- rhombohedral PbSiP₂ [R3m], biaxial ε∥ = +1.6%, (0001) plane: optB88-vdW cell volume per atom 28.0 Å3/atom
- ordered In₀.₅Ga₀.₅Se, free-standing 2D crystal: HSE06@PBE calculated minimum direct band gap 2.526 eV
- orthorhombic LiCuZrS₃ [Cmcm], biaxial ε∥ = +2.25%, (001) plane: PET-MAD-S 1.6+D3(BJ) (machine-learned potential) cell volume per atom 18.5 Å3/atom
- Ba2HfTe4 [I4/mmm]: PBE (remark: doubtful) N(E) within ~0.2 eV of EF 0.069 states/eV per atom
- orthorhombic InAgO [Cmme]: PBE calculated density 6.380 g/cm^3, mean nearest-neighbor separation 2.165 angstrom, a 6.421 angstrom, lattice constant b 8.469 angstrom, lattice parameter c 4.570 angstrom, mean distance d_avg of the 2 nearest atoms from the Ag site 2.088 angstrom
- ordered W₀.₅Mo₀.₅Te₂, free-standing 2D crystal: PBE E_vac − E_VBM 4.12 eV
- rhombohedral SrAl₂SnO₆ [R32]: PBE (remark: doubtful: it includes the strain energy of another functional's geometry) formation energy from the elements -2.37 eV per atom
- Nb4VN5 [I4/mmm], +1% biaxial strain in the (100) plane: PBEsol magnetization M 0.11 μ_B/atom
- trigonal ordered MoS₁.₂₅Se₀.₇₅ [P3m1]: LDA hole effective mass (harmonic mean over directions) 0.956 m0
- trigonal YLaAl₂O₆ [P-3m1]: HSEsol calculated Eg 5.03 eV
- trigonal Se [P3₁21]: PBE (remark: doubtful: it relaxed to a cell whose proportions differ from the given one's by over 8%) C13 9.25 GPa, C33 70.64 GPa, C44 11.78 GPa, VRH Poisson's ratio 0.224, polycrystalline P-wave velocity 2.018 km/s, transverse acoustic velocity vT in polycrystalline form 1.203 km/s; vs experiment: C13 = 26.2 GPa (hexagonal, single crystal, 300 K), C33 = 74.1 GPa, C44 = 14.9 GPa (hexagonal, single crystal, 300 K), Poisson's ratio = 0.27, longitudinal speed of sound = 3350 m/s, or 3.35 km/s (293 K); Se (amorphous): transverse speed of sound = 0.96 km/s (290 K)
- Ge5Si9 [R3m]: Tersoff (force field) (remark: without LO-TO splitting) highest phonon wavenumber at q = 0 (without LO–TO splitting) 518 cm⁻¹
- SnGeSi4N8 [Pm]: HSE06@PBE calculated Eg 4.02 eV
- orthorhombic GeSi₂O₆ [C222]: PBE cell volume per atom 15.0 Å3/atom
- RbAu4In6 [P-6m2]: r²SCAN a 8.192 angstrom, lattice parameter c 4.480 angstrom, calculated density 9.962 g/cm^3, mean nearest-neighbor separation 2.924 angstrom; vs experiment: a = 8.079, c = 4.486 Å (293 K, diffraction)
- AlLuO3 [P3m1]: PBEsol cell volume per atom 11.4 Å3/atom
- Pb2ZrTiO6 [I4mm]: r²SCAN cell volume per atom 13.6 Å3/atom
- sulvanite Cu₃VS₄: PBEsol cell volume per atom 18.8 Å3/atom; vs experiment: volume = 19.59 Å³/atom (diffraction)
- rhombohedral ordered Ta₀.₄Nb₀.₆C [R-3m]: PBE a 3.167 angstrom, lattice parameter c 38.81 angstrom, calculated density 10.35 g/cm^3, mean nearest-neighbor separation 2.233 angstrom, min. Nb–1NN distance 2.235 angstrom, longest center-to-vertex distance in the Nb coordination polyhedron 2.254 angstrom
- tetragonal Ni₉Pt₂Co [P4/mmm]: PBE calculated density 11.49 g/cm^3, mean nearest-neighbor separation 2.517 angstrom, a 3.620 angstrom, lattice parameter c 10.78 angstrom, mean distance d_avg of the 12 nearest atoms from the Co site 2.503 angstrom
- monoclinic SnPbGeSi₃N₈ [Pm], biaxial ε∥ = -1%, (001) plane: PBE a 7.905 angstrom, lattice constant b 3.098 angstrom, lattice parameter c 8.142 angstrom, calculated density 5.540 g/cm^3, mean nearest-neighbor separation 1.809 angstrom, min. Pb–1NN distance 2.078 angstrom
- monoclinic ZnSiO₃ [Cm]: PBE cell volume per atom 11.0 Å3/atom; vs experiment: ZnSiO3 (C2/c): volume = 11.05 Å³/atom (diffraction)
- Al3PAs2 [I-4m2]: r²SCAN calculated Eg 1.81 eV
- monoclinic MgCd₂ZnS₄ [Cm], in the MgCd₂ZnSe₄ lattice: PBEsol CBM effective mass 0.14 m0
- triclinic AgCd₂AlTe₄ [P1]: r²SCAN hole effective mass (harmonic mean over directions) 0.513 m0, energy relative to the Pmm2 ordering -8.988 meV atom⁻¹
- lonsdaleite (C): PBEsol cell volume per atom 5.6 Å3/atom; vs experiment: volume = 5.56 Å³/atom (diffraction)
- Ge, free-standing 2D crystal: PBE (remark: doubtful) workfunction 4.73 eV
- monoclinic In₂BAlN₄ [Pm]: HSE06 calculated minimum direct band gap 1.589 eV
- Mg4SeTe3 [I-42m]: r²SCAN calculated Eg 2.87 eV
- orthorhombic SmLaRh₂Ni₂ [Imm2]: PBEsol magnetization M 0.92 μ_B/atom
- trigonal SnMoS₃Se [P3m1], 6 GPa: rVV10 change in cell volume -10.42 %
- La3TiAl2O9 [Cmmm], -0.8% biaxial strain in the (001) plane: PBEsol N(E) within ~0.4 eV of EF 0.255 states/eV per atom, degree of spin polarisation around EF 29.61 %, maximum local spin moment 0.592 μ_B, total energy per atom referenced to zero strain 1.814 meV atom⁻¹, average in-plane normal stress (+ tensile, − compressive) -2.964 GPa